DFT results

At the HSE06@PBE level, monoclinic lithium metaborate (space group P2₁/c) shows a calculated smallest direct gap of 7.558 eV. Experiment gives it an optical gap of 7.56 eV (vacuum-UV transmission cutoff).